hcp Sr in P6_3/mmc was studied in SevenNet-l3i5 (machine-learned potential), where its volume per atom equals 55.0 A^3/atom. When Sr (Fm-3m) is measured, the volume is 56.32 Å³/atom (diffraction).

Y2O3 in R-3c was studied in r²SCAN+rVV10, where its volume per atom equals 14.4 A^3/atom. When Y2O3 (Ia-3) is measured, the volume is 14.89 Å³/atom (diffraction).

MoWS4 in Cm was studied in PET-OMat-S+D3(BJ) (machine-learned potential), where its volume per atom equals 17.6 A^3/atom.

Within DFT-PBE, TiTaO4 in P2_1/c is found to have a volume per atom of 11.5 A^3/atom.

Within DFT-PBE, ordered Cs1.5Rb0.5Se3 in Cm is found to have a volume per atom of 39.3 A^3/atom.

ordered Cd0.5Zn0.5Se in R3m was studied in PET-OMat-S+D3(BJ) (machine-learned potential), where its volume per atom equals 25.6 A^3/atom.

Within DFT-PBEsol, ordered Cd0.5Zn0.5S in P3m1 is found to have a volume per atom of 21.8 A^3/atom.

ScNbSi2 in Pmn21 was studied in DFT-PBEsol, where its volume per atom equals 16.1 A^3/atom.

SnWO5 in Pmc2_1 was studied in r²SCAN+SOC, where its volume per atom equals 15.8 A^3/atom.

ZrVN2 in R-3m was studied in PET-MAD-S 1.6 (machine-learned potential), where its volume per atom equals 10.4 A^3/atom.

ThP2 in Pnma was studied in PET-OMat-S (machine-learned potential), where its volume per atom equals 21.7 A^3/atom.

Within PET-OMat-S+D3(BJ) (machine-learned potential), Sr6AlInN6 in P-6 is found to have a volume per atom of 19.6 A^3/atom.

Within LDA+U, HfZr2TiO8 in Pmm2 is found to have a volume per atom of 10.4 A^3/atom.

YInAl4N6 in Cm was studied in DFT-PBEsol, where its volume per atom equals 12.1 A^3/atom.

La4As3N in Pm-3m was studied in DFT-PBE, where its volume per atom equals 27.3 A^3/atom.

TiAl2 in Cmmm was studied in PET-OMat-S (machine-learned potential), where its volume per atom equals 15.9 A^3/atom. In experiments on it, the volume is 16.09 Å³/atom (diffraction).

Within SevenNet-l3i5 (machine-learned potential), SnSi3O8 in Pmmm is found to have a volume per atom of 9.2 A^3/atom.

ZnCdHg2I8 in I-42m was studied in DFT (LDA), where its volume per atom equals 34.4 A^3/atom.

SnBiSbTe4 in R3m was studied in rev-vdW-DF2, where its volume per atom equals 33.3 A^3/atom.

ordered Mg0.75Zn0.25O in P-43m was studied in DFT (LDA), where its volume per atom equals 11.5 A^3/atom.

Sr2ZrNbO6 in P4/m was studied in DFT-PBE, where its volume per atom equals 13.9 A^3/atom.

GaPO4 in I-4 was studied in DFT-PBE, where its volume per atom equals 15.6 A^3/atom. In the lab, GaPO4 (P3121) shows a volume of 12.60 Å³/atom (173 K, diffraction).

Within DFT-PBE, PtNiGeSi in P2_1/m is found to have a volume per atom of 14.6 A^3/atom.

Within DFT-r2SCAN, Ga3In2AsSb4 in Cm is found to have a volume per atom of 29.9 A^3/atom.

BP in P63/mmc was studied in rev-vdW-DF2, where its volume per atom equals 16.0 A^3/atom. In the lab, BP (F-43m) shows a volume of 11.77 Å³/atom (diffraction).

Within SevenNet-0 (machine-learned potential), Nb3Zr2N5 in C2/m is found to have a volume per atom of 11.6 A^3/atom.

ε-Ti2N in P42/mnm was studied in DFT-r2SCAN, where its volume per atom equals 12.3 A^3/atom. In the lab, Ti2N (P42/mnm) shows a volume of 12.37 Å³/atom (diffraction).

Within DFT (LDA), MgO is found to have a volume per atom of 9.2 A^3/atom. When it is measured, the volume is 9.34 Å³/atom (296 K, diffraction).

Within DFT (LDA), MnP-type ZrTe is found to have a volume per atom of 23.5 A^3/atom. In the lab, it shows a volume of 24.20 Å³/atom (293 K, diffraction).

Within DFT-PBE, CoAgAl2 in P4/mmm is found to have a volume per atom of 14.1 A^3/atom.

Within DFT-PBE, NaBi in P4/mmm is found to have a volume per atom of 29.1 A^3/atom.

Within vdW-DF-cx, cubic perovskite SrHfO3 is found to have a volume per atom of 14.0 A^3/atom.